Computed values

Calculations on ordered Ta0.6Nb0.4P (space group Cm) with MACE-MPA-0 (machine-learned potential) (remark: without LO-TO splitting) yield a highest phonon wavenumber at q = 0 (without LO–TO splitting) of 262 cm-1. With PBE, we obtain for Mg4SnSiO8 (space group P3m1) (same cell size and shape as Mg4GeSiO8) a directionally averaged hole effective mass (harmonic mean) of 2.866 mₑ. With PBE, we obtain for HfCo2Si (space group P4/mmm) an electronic density of states near the Fermi level (within about 0.2 eV) of 0.685 states/eV per atom. Calculations on CaCl2 (calcium chloride) (space group Fm-3m) ((001)-plane biaxial strain: +1%) with PBEsol yield an atomic volume of 24.6 Å^3/atom. Measurements on unstrained CaCl2 (Pnnm) find a volume of 28.09 Å³/atom (diffraction). Calculations on InSbSe3 (space group R3m) ((0001)-plane biaxial strain: -0.75%) with PBEsol+D3 yield an atomic volume of 25.0 Å^3/atom. Calculations on MgBe2As2 (space group P-3m1) (same cell size and shape as MgBe2P2) with PBEsol+D3 (remark: doubtful) yield a G_H of 56.16 GPa, an E_VRH of 147.2 GPa, a stiffness matrix element C11 of 228.4 GPa, a stiffness matrix element C12 of 75.45 GPa, a stiffness matrix element C13 of 72.66 GPa and a stiffness matrix element C33 of 268.3 GPa. Calculations on Fe3Ni3Se8 (space group C2/m) with MACE-MPA-0 (machine-learned potential) yield a bulk modulus B_0 of 63 GPa. Calculations on SrMnSi2O6 (space group C2/c) with PBE+U yield a magnetic moment per atom of 0.00 Bohr magnetons per atom. With PBEsol, we obtain for RhCo2 (space group P-3m1) (remark: doubtful: it includes the strain energy of another functional's geometry) an E_f of 0.10 eV/atom. With BLYP+D3(BJ), we obtain for Sr6CGeO2 (space group Imm2) a directionally averaged hole effective mass (harmonic mean) of 0.504 mₑ. Calculations on Li3SbTe4 (space group I-42m) with PBE yield an E_f of -0.53 eV/atom. With PBE, we obtain for AuCoAs (space group P-62m) (at a pressure of 2.5 GPa) an electronic density of states near the Fermi level (within about 0.2 eV) of 0.967 states/eV per atom, a DOS spin polarization near E_F of -59.70 % and a maximum local spin moment of 0.996 μB. With PW91, we obtain for Ni2TaSi (space group P4mm) a theoretical band gap of 0.00 eV. With HSE06@PBE, we obtain for ZnSiO3 (zinc metasilicate) (space group R32) ((0001)-plane biaxial strain: -1%) a theoretical band gap of 5.43 eV. With MACE-MPA-0 (machine-learned potential), we obtain for HfGe3Si2N8 (space group Pm) an atomic volume of 12.6 Å^3/atom. With PBE, we obtain for Cu2NiSn (space group Cmcm) (+0.5% biaxial strain in the (001) plane) a first-shell Ni bond distance (max.) of 2.893 angstrom and a strain along the (001) plane normal of -0.457 %.